(NH4)2PtI6 (Fm-3m): theory against experiment

Density. Calculations give 4.81 g/cm³ with r2SCAN+rVV10. Experiment gives 4.61 g/cm³ (298 K).

Band gap. Calculations give 0.36 eV with r2SCAN+rVV10 and 0.92 eV with HSE06. Experiment gives 1.36 eV (cubic vacancy-ordered double perovskite, UV-vis absorption).